Formula; Symmetry; System; Functional; Result; experimental value
La3LuO6; P3m1, #156; at 5 gigapascals; HSE06; "a-axis length 3.816 Å; c lattice constant 11.80 Å; ρ_calc 7.670 g/cc; mean distance to the closest neighbouring atom 2.331 Å; shortest bond length from Lu to its first coordination sphere 2.146 Å; maximum first-shell bond length around lutetium 2.244 Å"; -
B2Co2La; I4/mmm, #139; (001) in-plane biaxial strain of -1%; r²SCAN; "a-axis length 3.544 Å; c lattice constant 10.37 Å; ρ_calc 7.095 g/cc; mean distance to the closest neighbouring atom 2.182 Å; shortest bond length from La to its first coordination sphere 3.055 Å; maximum first-shell bond length around lanthanum 3.544 Å"; unstrained B2Co2La (I4/mmm): a = 3.616 Å (298 K)
As2Cd; I4_122, #98; uniaxial strain ε = +1.6% along [001]; HSE06; "a-axis length 8.015 Å; c lattice constant 4.783 Å; ρ_calc 5.669 g/cc; mean distance to the closest neighbouring atom 2.537 Å; shortest bond length from Cd to its first coordination sphere 2.736 Å; maximum first-shell bond length around cadmium 2.736 Å"; unstrained As2Cd (I4122): a = 7.954, c = 4.678 Å, density = 5.8 g/cm³ (directly measured)
rock-salt OZn; Fm-3m, #225; uniaxial strain ε = -0.5% along [111]; r²SCAN; "a-axis length 4.265 Å; ρ_calc 6.970 g/cc; mean distance to the closest neighbouring atom 2.132 Å; shortest bond length from O to its first coordination sphere 2.132 Å; maximum first-shell bond length around oxygen 2.132 Å; mean ε_trans 0.144 %"; "unstrained OZn (rock salt, Fm-3m): density = 6.91 g/cm³; unstrained OZn (rocksalt, Fm-3m): a = 4.275 Å (powder, 298 K, quenched to 1 bar, X-ray diffraction)"
CoMo3Rh2; P-6m2, #187; at 8 gigapascals; r²SCAN; "a-axis length 2.705 Å; c lattice constant 12.96 Å; ρ_calc 11.18 g/cc; mean distance to the closest neighbouring atom 2.644 Å; shortest bond length from Rh to its first coordination sphere 2.703 Å; maximum first-shell bond length around rhodium 2.708 Å"; -
ClHSeZr; R3m, #160; -; r2SCAN+D3(BJ); "a-axis length 3.542 Å; c lattice constant 19.82 Å; ρ_calc 4.781 g/cc; mean distance to the closest neighbouring atom 2.361 Å; average distance from Se to its 6 nearest neighbors 2.705 Å"; -
Cs2F4Sr; I4/mmm, #139; (001) in-plane biaxial strain of -0.5%; r²SCAN; "a-axis length 4.711 Å; c lattice constant 14.98 Å; ρ_calc 4.289 g/cc; mean distance to the closest neighbouring atom 2.515 Å; shortest bond length from Cs to its first coordination sphere 2.865 Å; maximum first-shell bond length around cesium 2.865 Å"; -
Ca2ScSe3; C2/m, #12; -; r²SCAN; "a-axis length 7.041 Å; lattice parameter b 12.25 Å; c lattice constant 4.044 Å; ρ_calc 4.210 g/cc; mean distance to the closest neighbouring atom 2.835 Å; average distance from Sc to its 6 nearest neighbors 2.817 Å"; -
Cl3SnTl; R-3, #148; -; rVV10; "a-axis length 8.051 Å; c lattice constant 16.92 Å; ρ_calc 4.505 g/cc; mean distance to the closest neighbouring atom 2.792 Å"; -
GeIn2STe2; P3m1, #156; -; r²SCAN; "a-axis length 4.157 Å; c lattice constant 10.97 Å; ρ_calc 5.961 g/cc; mean distance to the closest neighbouring atom 2.878 Å"; -
Zr2B; R-3m; -; r²SCAN; "a-axis length 3.204 Å; c lattice constant 34.46 Å; ρ_calc 6.283 g/cc; mean distance to the closest neighbouring atom 2.504 Å"; -
PtSr4; P2/m, #10; -; r²SCAN; "a-axis length 7.119 Å; lattice parameter b 4.454 Å; c lattice constant 7.301 Å; ρ_calc 3.914 g/cc; mean distance to the closest neighbouring atom 2.974 Å; average distance from Pt to its 6 nearest neighbors 2.987 Å"; -